| Crystal | Symmetry | Case | Method | Remark | Result | lab value |
|---|---|---|---|---|---|---|
| RuNiGe2 | Pmc21 | - | r2SCAN | - | heat of formation -0.28 eV atom⁻¹ | - |
| Al₂InScO₆ | R3, #146 | - | PBEsol | - | compression modulus 205 GPa | - |
| Ga₃Ag₃Ca₂ | Pm, #6 | biaxially strained by +3% in the (010) plane, cell otherwise fixed | PBE | - | density of electronic states g(E) within roughly 0.2 eV on either side of the Fermi level 0.491 states/eV per atom; strain energy per atom 12.02 meV per atom; average in-plane normal stress (+ tensile, − compressive) 2.963 GPa | - |
| orthorhombic barium titanate | - | +1.2% (001) biaxial strain | PBE | - | strain energy per atom 3.250 meV per atom; average in-plane normal stress (+ tensile, − compressive) 3.459 GPa | - |
| Ti₂W | I4/mmm, #139 | -0.75% (001) biaxial strain | PBEsol | - | strain perpendicular to the (001) plane 0.926 % | - |
| ordered YGa₀.₅Al₀.₅O₃ | P6̄m2, #187 | - | PBEsol | - | stiffness matrix element C13 147.7 GPa; stiffness matrix element C33 264.8 GPa; stiffness matrix element C44 115.8 GPa; Poisson's ratio (Hill) 0.306; polycrystalline longitudinal elastic wave velocity v_l 7.456 km/s; transverse acoustic velocity v_T in polycrystalline form 3.945 km/s | - |
| ZnMg₂O₃ | C2/m, #12 | - | PBE | - | electron band mass 0.29 m₀ | - |
| Al₂NP | R3m, #160 | +0.75% (0001) biaxial strain | PBE | - | lowest q = 0 optical phonon frequency ν_opt (minus sign if imaginary) 152.0 cm^-1 | - |
| Mo₂WTa₂ | I4mm, #107 | - | PBEsol | - | density of electronic states g(E) within roughly 0.2 eV on either side of the Fermi level 0.501 states/eV per atom | - |
| lead chloride | - | isolated sheet, uniaxially strained by +1% along a shortest lattice vector | PBE | - | strain energy per atom 0.284 meV per atom; uniaxial stress (tension positive) 0.165 N/m | - |
| Al₂GaN₃ | Cm, #8 | - | PBE | - | mean atomic volume 11.0 Å3/atom | - |
| Pb3Si3N8 | R3 | - | PBE | doubtful: it includes the strain energy of another functional's geometry | heat of formation 0.28 eV atom⁻¹ | - |
| ordered OsGe₀.₂₅Si₀.₇₅ | R3, #146 | +3% (112̄0) biaxial strain | PBE | doubtful: the gap is so narrow that the bands may be inverted | electron band mass 1.24 m₀ | - |
| high quartz (silica) | - | - | PBEsol | - | mean atomic volume 13.7 Å3/atom | volume = 13.23 Å³/atom (diffraction) |
| In2AlAs2Sb | P3m1 | at 6 GPa | PBE0 | - | calculated E_g 1.10 eV | - |
| AlCoIrTi | P4mm, #99 | - | SevenNet-0 (machine-learned potential) | - | compression modulus 213 GPa | - |